Simulation summary

When the La3RhNi2Sn3(10-10) surface [P-62m] (film 19.2 angstroms in thickness) is calculated with DFT (PBEsol), the electron work function is 2.8 eV. We ran DFT (PBEsol) on YTl2InBr6 [R3] and found that its unit cell dimension a is 7.973 angstrom and its c-axis length is 20.15 angstrom. We ran r²SCAN+SOC on the Pt4In(100) surface [I4/m] (film 12.5 angstroms in thickness) (remark: doubtful: it includes the strain energy of another functional's geometry) and found that its surface energy is 1.7 J/m². When a neutral I-on-Br antisite in Rb2TiBrI5 [I4mm] (36-atom cell) is calculated with HSE06 hybrid DFT, the mean outward displacement of first-shell atoms from the defect site is 0.143 angstrom and the max. displacement of host atoms is 0.143 angstrom. When Co4NiCu [P3m1] is calculated with DFT (PBEsol), the heat of formation is 0.0 eV/atom. We ran r2SCAN meta-GGA on the SrMgPdSi2(100) surface [I-4m2] (film 8.5 angstroms in thickness) and found that its calculated VBM–CBM gap is 0.0 eV. When γ-ZrH is calculated with r2SCAN meta-GGA, the V/N is 13 Å3/atom. When it is measured, the volume is 13.01 Å³/atom (diffraction). When Zn substituting for Al in Zr2V3Al [R-3m] (1 in 4) is calculated with r2SCAN meta-GGA, the density of electronic states g(E) within roughly 0.4 eV on either side of the Fermi level is 1.435 states/eV per atom. We ran SevenNet-l3i5 (machine-learned potential) on MgLuAlO4 [R3m] and found that its lowest optical-branch frequency at the BZ center (negative for an imaginary mode) is 114.4 cm-1. We ran r²SCAN+rVV10 on a copper atom occupying a germanium lattice site in MnCo2Ge [Fm-3m] (sublattice concentration 1/8) and found that its substitution energy E_sub is 2.1 eV. We ran rVV10 on a neutral Ge-on-Sb antisite in Sc2GeSb2Te7 [P-3m1] (36-atom cell, from the pure elements) and found that its formation energy is 0.3 eV. We ran r2SCAN meta-GGA on the MoCoP(100) surface [Pnma] (film 11.5 angstroms in thickness) and found that its electron work function is 4.9 eV. When Co3Pt4Ni2 [C2/m] is calculated with HSE06 hybrid DFT, the calculated VBM–CBM gap is 0.0 eV. We ran TM on the TiNi2Si6(10-10) surface [P-3m1] (film 12.8 angstroms in thickness) and found that its calculated VBM–CBM gap is 0.0 eV. When a chlorine atom occupying a selenium lattice site (site 2 of 5) in ordered Cd0.5Zn0.5S0.375Se0.625 [P3m1] (sublattice concentration 1/15) is calculated with r²SCAN+D3(BJ), the calculated width of the largest electronic gap close to EF is 0.956 eV and the calculated energy of the lowest unoccupied state relative to the highest occupied state is 0.000 eV. We ran r²SCAN+rVV10 on a zinc atom occupying a titanium lattice site in cubic perovskite SrTiO3 (sublattice concentration 1/8) (remark: doubtful: the moment doesn't fit the electron count, so bands are partly filled on this k-mesh) and found that its total magnetic moment per cell is 1.407 μB and its largest local spin magnetic moment μ_spin is 0.165 μB. When CsSbF4 [C2] is calculated with DFT-LDA (remark: doubtful: it relaxed to a cell whose proportions differ from the given one's by over 8%), the conduction-band effective mass is 1.64 m_e. We ran DFT (PBEsol) on the Ag3Al7(110) surface [C2/m] (film 8.7 angstroms in thickness) and found that its density of electronic states g(E) within roughly 0.2 eV on either side of the Fermi level is 0.325 states/eV per atom. When the BaBi3(311) surface [Pm-3m] (film 6.1 angstroms in thickness) is calculated with HSE06 hybrid DFT (remark: doubtful), the electron work function is 3.4 eV. We ran DSH on Sb substituting for P (site 4 of 4) in In2GaP3 [Pmm2] (1 in 12) and found that its calculated width of the largest electronic gap close to EF is 1.160 eV and its calculated energy of the lowest unoccupied state relative to the highest occupied state is 1.160 eV. We ran r2SCAN meta-GGA on the (110) surface of Sc3PdNi2 [P4/mmm] (4.5 Å film) and found that its mean nearest-neighbour distance is 2.500 angstrom, its slab thickness between the outermost nuclei is 2.392 angstrom and its smallest interatomic separation is 2.446 angstrom. When a 2D form of AsP [C2/m] (number of layers: 1) is calculated with r²SCAN+D3(BJ), the cleavage energy is 0.2 J/m². We ran DFT (PBEsol) on neutral interstitial hydrogen in ordered Sr0.5Ca0.5CuF4 [I-4] (24-atom host supercell) and found that its total magnetic moment per cell is 3 μB and its largest local spin magnetic moment μ_spin is 0.664 μB. When ordered Mg0.5Cd0.25Zn0.25Se [P3m1] is calculated with DFT (PBEsol) (remark: without LO-TO splitting), the highest optical phonon frequency at Γ is 307 cm-1.